Computed values

When a (001)-oriented BaIr2Si2 surface in #139 is calculated with PBE, the surface energy is 0.77 J/m2.
We ran VASP (PBE, initial state) on a surface of F–Si–NH–Si–Cl dimers strained by +1% and found that its Si 2p shift of the right atom is 0.77 eV.
When Li2Ca4O5 in P-3m1 is calculated with r2SCAN, the computed band gap is 4.29 eV.
We ran r2SCAN+rVV10 on BaInSiH in #156 and found that its energy of formation is -0.49 eV/atom.
We ran r2SCAN+U+rVV10 on CrO(OH) in Cmc21 and found that its volume is 8.8 Å³/atom. In experiments on CrO(OH) (Pmn21), the volume is 7.82 Å³/atom (diffraction).
We ran PBE hop and exchange barriers with kinetic Monte Carlo on Ag on Ag(100) at +2% strain, at 270 K and 0.5 ML/s and found that its atoms swapped into the seed is 0.0 %.
When a (110)-oriented PdHg2 surface in #123 is calculated with r2SCAN, the work function is 3.97 eV.
When HfCuSi in #62 is calculated with r2SCAN, the density is 9.98 g/cm³, the energy above competing phases is -37 meV/atom, the cohesive energy is 5.61 eV/atom and the states at Fermi level is 0.39 per eV per atom.
When a (121)-oriented Dy3Ag4Ge4 surface in #71 is calculated with r2SCAN, the surface energy is 1.07 J/m2.
When GaInPSb on InAs at −0.65% strain, cation first is calculated with HSE06 with PBE spin-orbit shift and PBE potential alignment (remark: positive if it keeps its carrier in the second material), the valence band offset is -0.328 eV and the conduction band offset is 0.318 eV.
We ran r2SCAN+rVV10 on AsTe3 in #11 (ISPIN = 1) and found that its computed band gap is 0.00 eV.
We ran r2SCAN on Ti5Nb5Ge6 in #8 and found that its volume is 16.2 Å³/atom.